Crystal & Space group & Case & Functional & Calculated smallest valence-to-conduction band gap at the same k-point [eV] & measured \\
\hline
ordered Sn$_{0.5}$Ge$_{0.5}$N & Ima2 & (010) slab, film thickness 3.8 Å & HSE06@PBE & 2.008 & - \\
Sn$_2$Ge$_2$Se$_3$Te & Pm & - & PBE0@PBE & 1.438 & - \\
c-Si & - & (111) slab, H-passivated thin film, t = 9.4 Å & HSEsol & 2.546 & bulk Si (Fd-3m): smallest direct gap 3.4 eV (300 K) \\
InN & - & film with its surfaces parallel to the (10$\bar{1}$0) planes, ca. 12 Å thick, outermost indium exchanged for gallium & r2SCAN & 0.528 & - \\
ordered Cd$_{0.5}$Zn$_{0.5}$Se & R3m & (11$\bar{2}$0) slab, film thickness 8.3 Å & HSE06@PBE & 2.473 & bulk Cd0.5Zn0.5Se (alloy, F-43m): band gap 2.1 eV (experimental value quoted from Adachi's 2009 compilation) \\